DFT-LDA run on trigonal HfVSSe3 (space group No. 156), (10-10)-layered antiferromagnetic order finished: theoretical energy band gap = 0.00 eV
DFT-LDA run on tetragonal hafnium oxide (space group No. 137), +2% [001] uniaxial strain finished: theoretical minimum direct band gap = 4.546 eV [experimental value: unstrained HfO2 (monoclinic, P21/c): smallest direct gap = 5.61 eV (powder, 300 K, diffuse reflectance)]
DFT-LDA run on orthorhombic PdFe4 (space group No. 69), in the Fe4Ni lattice finished: net magnetization = 1.77 μB per atom
r2SCAN meta-GGA run on PtCoNi2Si4 (space group Pm) (remark: doubtful: it includes the strain energy of another functional's geometry) finished: E_f = -0.54 eV/atom